Simulation summary

crystal; space group; functional; remark; result; experiment
MgC2S2O6F6 (Mg(OTf)2); R-3; HSE06 hybrid DFT; -; theoretical lowest direct bandgap 9.03 eV; -
Al2GeS; I-42d; rev-vdW-DF2; -; theoretical lowest direct bandgap 1.55 eV; -
Cs4SrBr6; R-3c; HSE06 hybrid DFT; -; theoretical lowest direct bandgap 5.57 eV; -
CuBe2GaTe4; I-4; HSE06 hybrid DFT; -; "theoretical lowest direct bandgap 1.82 eV; theoretical electronic band gap E_g with SOC included 1.36 eV; density 5.54 g/cm³; decomposition energy (negative if stable) 14 meV atom⁻¹"; -
Ag4TeS5; P-1; HSE06 hybrid DFT; -; "theoretical lowest direct bandgap 1.76 eV; theoretical electronic band gap E_g with SOC included 1.50 eV"; -
LiBiGe3Te5; Cm; HSE06 hybrid DFT; -; "theoretical lowest direct bandgap 1.21 eV; theoretical electronic band gap E_g with SOC included 0.33 eV"; -
LiZnPS4 (lithium zinc thiophosphate); I-4; HSE06 hybrid DFT; -; theoretical lowest direct bandgap 4.30 eV; -
Mg2ZnSeS2; Cmc2_1; HSE06 hybrid DFT; -; theoretical lowest direct bandgap 3.81 eV; -
CuAuAl2O4; P-6m2; HSE06 hybrid DFT; -; theoretical lowest direct bandgap 2.83 eV; -
Ca3N2; Ia-3; HSE06 hybrid DFT; -; theoretical lowest direct bandgap 2.09 eV; band gap 1.55 eV (α, anti-bixbyite)
HgCd3Se4; P-4m2; HSE06 hybrid DFT; -; theoretical lowest direct bandgap 1.04 eV; -
MnGa2Se4; I-4; HSE06 hybrid DFT; -; "theoretical lowest direct bandgap 2.70 eV; theoretical electronic band gap E_g with SOC included 2.65 eV"; optical gap 2.5 eV (at 298 K, from a Tauc plot of absorption, on a single crystal)
InGa2N3; Cmc2_1; HSE06 hybrid DFT; -; "theoretical lowest direct bandgap 2.16 eV; theoretical electronic band gap E_g with SOC included 2.16 eV"; -
C3H3O3N7; P-1; HSE06 hybrid DFT; -; theoretical lowest direct bandgap 4.28 eV; -
HgGa4Sb4Te; R3m; HSE06 hybrid DFT; -; "theoretical lowest direct bandgap 0.45 eV; density 6.04 g/cm³; decomposition energy (negative if stable) 7 meV atom⁻¹"; -
Ba4GaSbO8; Cmmm; HSE06 hybrid DFT; -; "theoretical lowest direct bandgap 4.34 eV; theoretical electronic band gap E_g with SOC included 4.34 eV"; -
Ti3SnO8; Cmmm; HSE06 hybrid DFT; -; "theoretical lowest direct bandgap 3.42 eV; theoretical electronic band gap E_g with SOC included 3.42 eV; density 5.03 g/cm³; decomposition energy (negative if stable) 48 meV atom⁻¹"; -
CdBe4Te5; I-4m2; HSE06 hybrid DFT; -; "theoretical lowest direct bandgap 2.48 eV; theoretical electronic band gap E_g with SOC included 2.20 eV"; -
Rb2Sn2Te3; P2_1/c; r2SCANh; -; "theoretical lowest direct bandgap 2.16 eV; density 4.52 g/cm³; decomposition energy (negative if stable) 38 meV atom⁻¹"; -
PrAsO4; I41/a; HSE06 hybrid DFT; 4f levels left out; "theoretical lowest direct bandgap 6.20 eV; theoretical electronic band gap E_g with SOC included 6.19 eV"; -
BSe (boron monoselenide); R-3m; HSE06 hybrid DFT; -; theoretical lowest direct bandgap 3.97 eV; -
AgSbS; Pnma; HSE06 hybrid DFT; -; "theoretical lowest direct bandgap 0.86 eV; theoretical electronic band gap E_g with SOC included 0.70 eV"; -
KCa(CO3)F (potassium calcium fluorocarbonate); P-6m2; HSE06 hybrid DFT; -; theoretical lowest direct bandgap 6.17 eV; -
HfSi2O6; Ibam; HSE06 hybrid DFT; -; theoretical lowest direct bandgap 7.01 eV; -